sX-LDA run on K2LiTlI4 (space group P2/m) finished: calculated VBM–CBM gap = 3.46 eV
GW (G0W0@HSE06) run on AgAlSe2 (space group R-3m) finished: calculated Eg (direct) = 2.768 eV; vs observed: AgAlSe2 (I-42d): band gap 2.55 eV